Calculated properties

Al2Mo3O12 [P21/c] by PBE0 -> a-axis length 15.542 Å, lattice constant b 9.134 Å, lattice parameter c 15.539 Å, unit cell parameter beta 108.79 degrees
A15 V<sub>3</sub>Ge [Pm-3n] by r²SCANh -> magnetic moment per atom 0.1 μB per atom
clinopyroxene MgCaSi<sub>2</sub>O<sub>6</sub> by B3LYP -> aggregate shear modulus 66.3 GPa, E<sub>iso</sub> 163 GPa, isotropic Poisson ratio ν 0.232, elastic tensor component C<sub>11</sub> 190 GPa, elastic tensor component C<sub>12</sub> 62.0 GPa, elastic tensor component C<sub>13</sub> 50.5 GPa; vs measured: shear modulus 67 GPa (clinopyroxene, 298 K), Young's modulus 160.3 GPa (diopside), Poisson's ratio 0.25 (diopside, isotropic Voigt-Reuss-Hill average from single-crystal elastic constants)
monoclinic Al<sub>4</sub>BaSe<sub>7</sub> [Pc] by r²SCAN+D4 -> V/N 26 Å³ per atom; vs measured: volume 25.32 Å³/atom (93 K, diffraction)
Zr2Co [I4/mcm] by r²SCAN -> cohesive energy per atom 5.54 eV per atom
tetragonal YNaTe<sub>4</sub>O<sub>10</sub> [P4<sub>2</sub>/nbc] by SCAN -> a-axis length 8.959 Å, lattice parameter c 13.363 Å; vs measured: a = 8.934, c = 13.485 Å (298 K, diffraction)
Cs5P5Se12 [P-4] by r²SCAN+D3 -> computed electronic band gap 1.8 eV; vs measured: optical gap 2.17 eV (approximate, absorption edge)
CaC2-type LuC<sub>2</sub> [I4/mmm] by revPBE+D3 -> E<sub>form</sub> -0.2 eV per atom; vs measured: formation enthalpy -117 kJ/mol (298 K)
niggliite (SnPt), on the r2SCAN structure by RPA (remark: from white Sn) -> E<sub>form</sub> -0.7 eV per atom; vs measured: formation enthalpy -117 kJ/mol, or -0.607 eV/atom (NiAs type, 298 K)
Mn<sub>5</sub>Si<sub>3</sub>O<sub>12</sub> garnet by r²SCANh -> computed direct gap E<sub>g</sub>^dir 2.09 eV
Ti<sub>2</sub>GeC MAX phase [P6<sub>3</sub>/mmc] by DFT-LDA -> elastic tensor component C<sub>33</sub> 326 GPa, elastic tensor component C<sub>44</sub> 136 GPa, elastic tensor component C<sub>66</sub> 117 GPa
alpha-ThC<sub>2</sub> [C2/c] by HSE -> V/N 15 Å³ per atom; vs measured: volume 14.69 Å³/atom (diffraction)